{"formula": "anatase O₂Ti", "case": "under uniaxial strain of -2% in the [001] direction", "xc": "rigid-ion Morse (force field)", "elastic strain energy [meV atom⁻¹]": 2.012, "stress along the uniaxial loading direction (positive for tension) [GPa]": -2.870}
{"formula": "tetragonal B₂CLuNi₂", "sg": "I4/mmm", "case": "-1.5% equibiaxial strain in (001)", "xc": "DFT (PBEsol)", "unit cell dimension a [angstrom]": 3.380, "c-axis length [angstrom]": 10.60, "density [g/cc]": 8.946, "average nearest-neighbor distance [angstrom]": 1.827, "d_min(Ni–first shell) [angstrom]": 2.049, "largest Ni–ligand distance in the first coordination shell [angstrom]": 2.049, "observed": "unstrained B2CLuNi2 (I4/mmm): a = 3.464, c = 10.631 Å (diffraction)"}
{"formula": "trigonal CsVMo₂O₈ (cesium vanadium molybdenum oxide)", "sg": "P3̄m1", "case": "under 2 GPa", "xc": "HSE03", "largest on-site spin moment [μB]": 1.685}
{"formula": "monoclinic MgV₂O₆ (magnesium vanadium oxide)", "sg": "C2/m", "xc": "DFT (PBE)", "effective mass of electrons [m_e]": 2.96}
{"formula": "AlB2P2As", "sg": "P3m1", "case": "+2% biaxial strain in the (10-10) plane", "xc": "DFT (PBEsol)", "density of states within about 0.2 eV of the Fermi energy [states/eV per atom]": 0.246, "elastic strain energy [meV atom⁻¹]": 10.30, "average in-plane stress (tensile positive) [GPa]": 5.440}
{"formula": "Zr2VN3", "sg": "P-3m1", "xc": "MS2", "remark": "doubtful", "density of states within about 0.2 eV of the Fermi energy [states/eV per atom]": 0.512}
{"formula": "trigonal C₂SiTi", "sg": "P3m1", "case": "+3% equibiaxial strain in (0001)", "xc": "DFT (LDA)", "remark": "doubtful", "hole effective mass (harmonic mean over directions) [m_e]": 1.415}
{"formula": "orthorhombic GeSSe", "sg": "Imma", "xc": "PET-OMat-S (machine-learned potential)", "incompressibility [GPa]": 44}
{"formula": "cubic Cs₂LiLaI₆ (cesium lithium lanthanum iodide)", "sg": "Fm3̄m", "xc": "DFT (PBEsol)", "Poisson's ratio (Hill)": 0.292, "longitudinal sound velocity vl (polycrystalline) [km s⁻¹]": 2.356, "polycrystalline transverse sound velocity [km s⁻¹]": 1.277, "Debye characteristic temperature from elastic data [K]": 120.9}
{"formula": "monoclinic PtS₂Se₂Zr", "sg": "P2/m", "xc": "B3LYP", "calculated band-gap energy [eV]": 1.38}
{"formula": "cubic HfAs (hafnium arsenide)", "sg": "Fm3̄m", "xc": "DFT (PBEsol)", "elastic tensor component C44 [GPa]": 32.44, "Poisson's ratio (Hill)": 0.296, "longitudinal sound velocity vl (polycrystalline) [km s⁻¹]": 4.534, "polycrystalline transverse sound velocity [km s⁻¹]": 2.441, "Debye characteristic temperature from elastic data [K]": 302.7}
{"formula": "TiSi2O6", "sg": "C2", "xc": "hybrid DFT (HSE06)", "calculated lowest direct bandgap [eV]": 6.125}
{"formula": "monoclinic RuTa₃O₈ (ruthenium tantalum oxide)", "sg": "Cm", "case": "under 6 GPa", "xc": "DFT (PBEsol)", "density of states within about 0.4 eV of the Fermi energy [states/eV per atom]": 0.148}
{"formula": "NiAs-type PtBi", "sg": "P63/mmc", "xc": "DFT (PBEsol)", "average volume per atom [Å^3/atom]": 22.6, "observed": "volume = 22.13 Å³/atom (diffraction)"}
{"formula": "monoclinic Hf₂ZrTiN₄ (hafnium zirconium titanium nitride)", "sg": "P2/m", "case": "-1% equibiaxial strain in (100)", "xc": "DFT (PBEsol)", "largest Zr–ligand distance in the first coordination shell [angstrom]": 2.241, "lattice strain perpendicular to the (100) planes [%]": 0.834}
{"formula": "orthorhombic Sr-Bi compound SrBi", "sg": "Cmcm", "xc": "DFT (PBE)", "density of states within about 0.2 eV of the Fermi energy [states/eV per atom]": 0.745, "mean Fermi speed [10⁵ m/s]": 4.188}